Simulation summary

## chalcopyrite AgAlS2 (I-42d), W substituting for Al, 1 in 10
PBEsol results
calculated max. energy gap near E_F: 1.412 eV
calculated E_LUMO − E_HOMO: 0.114 eV
expt.: undoped AgAlS2 (I-42d): band gap 3.13 eV (single crystal, room-temperature gap)

## BaSi2 (Pnma), Cd substituting for Si (site 1 of 3), 1 in 16
M06-SX results
calculated max. energy gap near E_F: 0.716 eV
calculated E_LUMO − E_HOMO: 0.716 eV
expt.: undoped BaSi2 (Pnma): band gap 1.24 eV (diffuse reflectance)

## BaCaBiBr (R-3m, rhombohedral)
HISS results
calculated max. energy gap near E_F: 2.641 eV
calculated E_LUMO − E_HOMO: 2.641 eV

## eulytite (bismuth orthosilicate), Re dopant on a Bi site, 1 of 8 replaced
r2SCAN results
remark: doubtful
calculated max. energy gap near E_F: 1.506 eV
expt.: undoped Bi4Si3O12 (I-43d): optical gap 4.35 eV (single crystal, transmission cut-off wavelength)

## Ni2GeO4 (Fd-3m), Se substituting for Ni, 1 in 8
evGW0@r²SCAN results
calculated max. energy gap near E_F: 2.492 eV
calculated E_LUMO − E_HOMO: 2.492 eV

## CrGe₂F₆ (P-1, triclinic), neutral F vacancy (site 2 of 3), 36-site supercell
DD-r²SCANH results
calculated max. energy gap near E_F: 3.412 eV
calculated E_LUMO − E_HOMO: 3.412 eV
total spin moment per cell: 15 μB
largest local spin magnetic moment μ_spin: 3.382 μB

## HfZrN₂O (I4mm, tetragonal), neutral N vacancy, 25-site supercell
PBEsol results
calculated max. energy gap near E_F: 1.126 eV
calculated E_LUMO − E_HOMO: 0.000 eV

## Y₃In₃TiS₈ (R-3m, rhombohedral), Se dopant on a S site (5-fold site), 1 of 16 replaced
HSEsol results
calculated max. energy gap near E_F: 0.467 eV
calculated E_LUMO − E_HOMO: 0.467 eV

## lonsdaleite silicon
HSE06 results
calculated max. energy gap near E_F: 0.993 eV
calculated E_LUMO − E_HOMO: 0.993 eV
expt.: band gap 1.2 eV (4-layer polytype, optical transmission)

## pseudobrookite-type aluminum titanate
DD-RSH-CAM results
calculated max. energy gap near E_F: 6.517 eV
calculated E_LUMO − E_HOMO: 6.517 eV

## Y₂Sc₃InN₆ (C2, monoclinic), neutral Sc vacancy (site 2 of 3), 36-site supercell
HSE06 results
remark: doubtful: the moment doesn't fit the electron count, so bands are partly filled on this k-mesh
calculated max. energy gap near E_F: 1.227 eV
calculated E_LUMO − E_HOMO: 0.000 eV
total spin moment per cell: 2.5 μB
largest local spin magnetic moment μ_spin: 0.418 μB

## Sr₂ZnO₂I₂, Cl dopant on an O site in a sheet, 1 of 8 replaced
r2SCAN results
calculated max. energy gap near E_F: 2.039 eV
calculated E_LUMO − E_HOMO: 0.000 eV